monoclinic ordered NiGe0.125Si0.875 (#6) by GFN1-xTB (tight binding) (remark: doubtful: it relaxed to a cell whose proportions differ from the given one's by over 8%) => bulk modulus 93 GPa
monoclinic HfZr2CN2 (#5), +3.6% [010] uniaxial strain by LDA => density of states within about 0.4 eV of the Fermi level 0.278 states/eV per atom
tetragonal Ti-Ta-Co compound TiTaCo6 (#123) by PET-OMat-S (machine-learned potential) => lowest optical phonon at the zone centre (negative if imaginary) 138.9 cm⁻¹
CdI2-type tin(IV) selenide, +1% [1-100] uniaxial strain by B3PW91 => calculated smallest direct gap 1.736 eV [experiment: unstrained SnSe2 (CdI2 type (C6), P-3m1): smallest direct gap 1.62 eV (direct transition, optical absorption)]
L10 MnPd (P4/mmm), +4.5% shear strain between [100] and [001] by WC => density of states within about 0.4 eV of the Fermi level 0.481 states/eV per atom, largest spin moment on one atom 3.810 μB [experiment: unstrained MnPd (CuAuI type, P4/mmm): ordered moment 4.4 μB (for Mn, 298 K, neutron diffraction)]
hexagonal ordered Ta0.4Nb0.6P (#187) by PET-OMat-S (machine-learned potential) => volume 16.1 Å³ per atom
hexagonal tantalum tungsten nitride TaWN2 (#187), keeping the TaNbN2 lattice by PBEsol => density of states within about 0.2 eV of the Fermi level 0.447 states/eV per atom, mean Fermi velocity 5.225 10⁵ m/s
trigonal ordered Sn0.25Si0.75 (#156), +0.8% isotropic strain within the (0001) plane by revPBE => volume 24.6 Å³ per atom
monoclinic indium aluminum phosphide InAl5P6 (#8) by PET-OMAD-S (machine-learned potential) => energy of formation -0.50 eV per atom
trigonal In3PAs2 (#156), +1.5% isotropic strain within the (0001) plane by RPBE => energy relative to the unstrained cell 4.189 meV/atom, mean in-plane stress, positive in tension 1.453 GPa
trigonal Ti3CN2 (#164) by PET-OMAD-S (machine-learned potential) => elastic constant C44 199.0 GPa, Poisson's ratio (Hill average) 0.228, longitudinal speed of sound in a polycrystal 9.633 km/s, transverse speed of sound in a polycrystal 5.719 km/s, elastic Debye temperature 891.3 K
Pr2Mn6Fe11B3 (R-3m) by PBE => volume 12.7 Å³ per atom
monoclinic Au-Cu-Sn compound AuCu3Sn4 (#12) by PET-MAD-S 1.6 (machine-learned potential) => volume 19.8 Å³ per atom
KNaGeAs2 (Ima2) by HSE06@PBE => calculated smallest direct gap 1.389 eV
δ-zirconium dihydride by PBE => density of states within about 0.2 eV of the Fermi level 0.469 states/eV per atom, mean Fermi velocity 2.558 10⁵ m/s
ZrPd4AuZn2 (R-3m) by PBE => energy of formation -0.50 eV per atom
monoclinic lanthanum gallium aluminum chloride La3Ga2Al2Cl (#8), +0.8% [010] uniaxial strain by RPBE => density of states within about 0.4 eV of the Fermi level 0.421 states/eV per atom
GaCdInO4 (R3m) by PBEsol => volume 12.8 Å³ per atom
LiPt2Ge (Fm-3m) by r2SCAN => density of states within about 0.2 eV of the Fermi level 0.494 states/eV per atom, mean Fermi velocity 6.483 10⁵ m/s
anhydrite (calcium sulphate), -1.6% [100] uniaxial strain by r2SCAN => longest distance from S to its first shell of neighbours 1.474 Å, mean transverse strain 0.209 %
Ca3Pd2Ni2Bi8 (Pbam) by PBE => net moment 0.00 μB per atom
orthorhombic ordered MgS0.5Se0.5 (#46) by PBE => energy relative to the P-4m2 order 1.147 meV/atom
HfZr2SnS8 (C2/m), +3% biaxial strain in the (001) plane, other dimensions held by PBE => energy relative to the unstrained cell 11.63 meV/atom, mean in-plane stress, positive in tension 2.686 GPa
trigonal ordered Sn0.125Ge0.875 (#156) by GFN1-xTB (tight binding) => lowest optical phonon at the zone centre (negative if imaginary) 32.65 cm⁻¹
HfSSe (P2/m) by HSE06 => calculated smallest direct gap 1.505 eV
orthorhombic SnSeO5 (#62) by PBE => lowest optical phonon at the zone centre (negative if imaginary) -189.4 cm⁻¹
InGa4Sb5 (R3m) by PBEsol => energy of formation -0.10 eV per atom
rhombohedral magnesium indium nitride MgIn2N2 (#166) by PBE+D3 => volume 14.9 Å³ per atom
orthorhombic sodium niobium oxide (#33), -1.5% isotropic strain within the (001) plane by PBE => calculated smallest direct gap 2.855 eV [experiment: unstrained NaNbO3 (Pbcm): smallest direct gap 4.45 eV (295 K, spectroscopic ellipsometry)]
rhombohedral manganese metagermanate (#148), keeping the MnSnO3 lattice by PBEsol => mean distance to the nearest neighbour 2.020 Å, mean distance from the Ge site to its 6 nearest neighbours 1.999 Å
rhombohedral Sn2WSiO8 (#160) by PET-MAD-S 1.6 (machine-learned potential) => volume 26.3 Å³ per atom
MnNiSSe (Pmc21), -0.5% uniaxial strain along [100] by LDA => density of states within about 0.2 eV of the Fermi level 0.428 states/eV per atom, spin polarisation near the Fermi level 76.90 %, largest spin moment on one atom 3.603 μB